Computed values

- CuRu$_2$ (No. 164): DFT (PBE) E$_f$ 0.1 eV per atom
- NaO$_3$Re (No. 167): DFT (r2SCAN) net magnetization 0.0 μB/atom
- BaBrInS$_2$ (No. 20): r2SCAN+rVV10 theoretical density 4.23 g/cc, formation energy with respect to competing phases 63 meV per atom, cohesive energy E$_c$ 4.14 eV per atom
- KCuAu2S2 (P2/c): DFT (r2SCAN) theoretical density 6.10 g/cc, formation energy with respect to competing phases 3 meV per atom, cohesive energy E$_c$ 3.46 eV per atom
- ClI$_5$PtTl$_2$ (No. 4): r2SCAN+rVV10 E$_f$ -0.5 eV per atom
- BP$_2$Rb$_3$ (No. 15): DFT (r2SCAN) volume per atom 33 Å³ per atom [experimental value: volume 32.33 Å³/atom (diffraction)]
- LiCa (Cmcm): DFT (PBE) calculated electronic band gap 0.0 eV
- Mn$_2$N$_3$Si (No. 9): a study of an altermagnet's splitting in HSE06 (with r2SCAN's k-mesh correction) (remark: from a coarse k-mesh) average altermagnetic splitting ⟨ΔE⟩ from HSE06 0.035 eV
- KFeTe2 (I-42d): r2SCAN+rVV10 net magnetization 0.0 μB/atom
- Cu$_2$InTi$_2$ (No. 139), spin-paired calculation: DFT (r2SCAN) calculated electronic band gap 0.0 eV
- AgCuF4 (P21/c): r2SCANh volume per atom 12 Å³ per atom
- AgITe$_2$ (No. 4): r2SCAN+rVV10 theoretical density 6.00 g/cc, formation energy with respect to competing phases 10 meV per atom, cohesive energy E$_c$ 2.55 eV per atom
- ClNU (No. 166): hybrid DFT (HSE06) calculated min. direct gap 1.37 eV
- ordered Hf$_{0.5}$Ti$_{0.5}$F$_3$ (No. 225): DFT (r2SCAN) calculated electronic band gap 0.5 eV
- CaMnGe2O6 (C2/c): DFT (r2SCAN) volume per atom 12 Å³ per atom
- tetragonal H$_2$LiN: hybrid DFT (HSE06) calculated min. direct gap 5.07 eV
- In$_4$Ir (No. 65): DFT (r2SCAN) E$_f$ -0.1 eV per atom
- K2NiCl6 (P4/mmm): hybrid DFT (HSE06) calculated min. direct gap 3.85 eV
- Al$_2$Si$_3$O$_8$(OH)$_2$·H$_2$O (No. 1): r2SCAN+D4 volume per atom 10 Å³ per atom
- CaFeRh2B2 (Cmmm): DFT (PBE) volume per atom 13 Å³ per atom
- HHfLuO$_3$ (No. 4): DFT (PBE) volume per atom 12 Å³ per atom
- LiCaN (P42/mmc): DFT (r2SCAN) net magnetization 0.0 μB/atom
- double perovskite Sr2CoIrO6 (C2/m): r2SCAN+U E$_f$ -2.0 eV per atom
- Cl$_6$CuMnTl$_2$ (No. 65): r2SCAN+U+rVV10 site magnetic moment (max.) 4.30 μ_B, magnetization 0.20 T, unsigned degree of spin polarisation at E$_F$ 100 %, lowest energy among non-FM spin configurations, referenced to FM 66 meV per magnetic atom
- CdGdTl (No. 186): DFT (r2SCAN) E$_f$ -0.4 eV per atom
- Sr4MnO5 (R3m): r2SCAN+U E$_f$ -2.8 eV per atom
- CsRbAu2 (I41/amd): DFT (PBE) E$_f$ -0.3 eV per atom
- Au$_2$Ti (No. 71): DFT (r2SCAN) E$_f$ -0.5 eV per atom
- Li$_2$MnSe$_2$ (No. 166): r2SCAN+rVV10 E$_f$ -1.1 eV per atom
- LiYSn (P63/mmc): DFT (r2SCAN) bulk modulus B 57 GPa
- K3Cr2AgAs4 (C2/m), transition: Néel: r2SCAN fit to orders Curie–Weiss temperature Θ$_{CW}$ from exchange parameters fitted to magnetic orderings -835 K, magnon band width W$_{mag}$ (fit to spin configurations) 108 meV, spin-wave velocity v$_{sw}$ from exchange constants fitted to different magnetic orders 44.3 km s⁻¹
- Ir$_3$Os$_6$Ta (No. 11), ion: Ir, by: vacancy: the learned potential PET-MAD (on structures that it relaxed and DFT didn't) iridium vacancy migration energy E$_m$ (machine-learning interatomic potential) 2.97 eV